Simulation summary

Hg4CdO5 in C2, no. 5 / r2SCAN+rVV10 / crystallographic density Dx: 10.70 g/cm^3 / energy relative to the most stable decomposition products: 10 meV per atom
BaLu2MgO5 in Immm, no. 71 / HSE / computed band gap Eg: 4.42 eV
CuNiF5 in Cc, no. 9 / r2SCAN+U / crystallographic density Dx: 4.74 g/cm^3 / energy relative to the most stable decomposition products: 57 meV per atom
Cu4B12S7 in I212121, no. 24 / r2SCANh / net magnetization: 0.00 μB per atom
Na3La3Mo20S46 in P1, no. 1 / r2SCAN+rVV10 / computed band gap Eg: 0.77 eV
Mn2PdO4 in P21/c, no. 14 / r2SCAN+rVV10 / net magnetization: 0.00 μB per atom
CaLaCuO4 in I4mm, no. 107 / r²SCAN / largest atomic magnetic moment: 0.77 μ_B / saturation magnetic polarisation Js: 0.00 T / lowest energy among non-FM spin configurations, referenced to FM: -152 meV per magnetic atom
NiGeTeO6 in R3, no. 146 / HSE / computed Eg (direct): 2.37 eV
matteuccite (NaHSO4·H2O) / GGA-PBE / mean atomic volume: 11.4 Å³/atom [expt.: volume = 10.83 Å³/atom (diffraction)]
La2MgSi2 in P4/mbm / GGA-PBEsol / computed band gap Eg: 0.00 eV
LiBi2O3(IO3) in R3, no. 146 / HSE / computed Eg (direct): 3.68 eV
CaMgMo2N4 in P-3m1, no. 164 / r²SCAN / mean atomic volume: 10.4 Å³/atom
Rb2Ba3Cu2Sb2S10 in C2/m, no. 12 / r2SCAN+rVV10 / mean atomic volume: 25.5 Å³/atom
Y8Pt7As5 in P4/mmm, no. 123 / r²SCAN / formation enthalpy: -1.42 eV atom⁻¹
UW3N6 in P63/mcm, no. 193 / r²SCAN / mean atomic volume: 12.0 Å³/atom
Pb2FeSbO6 in Amm2, no. 38 / r2SCAN+U / formation enthalpy: -1.51 eV atom⁻¹
ThSi2-type barium digermanide, compare: structure / GGA-PBEsol / GGA-PBEsol atomic volume: 27.09 Å³/atom / formation energy calculated with the PBEsol functional: -0.566 eV atom⁻¹ [expt.: volume = 27.76 Å³/atom (diffraction)]
Zn2GaCr3O8 in R-3m, no. 166 / r²SCAN / mean atomic volume: 10.3 Å³/atom
TlNO2 in P3121 / HSE / computed band gap Eg: 3.23 eV
ScHSe in P-6m2, no. 187 / r²SCAN / formation enthalpy: -1.41 eV atom⁻¹
Ta2Rh5Sn in P4/mmm, no. 123 / GGA-PBE / formation enthalpy: -0.42 eV atom⁻¹
Cs3BaAsI2 in P-6m2 / r²SCAN / net magnetization: 0.00 μB per atom
Ba4MnOS4 in P4/nmm, no. 129 / r²SCAN / crystallographic density Dx: 4.46 g/cm^3 / energy relative to the most stable decomposition products: 82 meV per atom / cohesive energy per atom: 4.84 eV atom⁻¹
KCrBr3 in P21/c, no. 14 / r²SCAN / computed Eg (direct): 1.34 eV
K3BiO4 in P2/c, no. 13 / GGA-PBE / net magnetization: 0.00 μB per atom
BaUIr2 in R-3m, no. 166 / HSE / net magnetization: 0.46 μB per atom
NiMnS2 in P3m1, no. 156 / r²SCAN / crystallographic density Dx: 4.21 g/cm^3 / cohesive energy per atom: 4.13 eV atom⁻¹
NaCrCl3 in C2221, no. 20 / r2SCAN+U+rVV10 / computed band gap Eg: 1.18 eV
K2CaTe2 in Ibam, no. 72 / GGA-PBE / formation enthalpy: -1.22 eV atom⁻¹
magnesite (magnesium carbonate) / r2SCAN+rVV10 / net magnetization: 0.00 μB per atom
KNi3P2 in P-3m1, no. 164 / DFT-LDA / net magnetization: 0.00 μB per atom
SrAg2MnV2O8 in C2/c, no. 15 / r2SCAN+U fit to orders / spin-wave bandwidth (total-energy mapping method): 1 meV / Curie-Weiss temperature from energy mapping: 8 K / magnon stiffness by total-energy mapping analysis: 2 meV Å²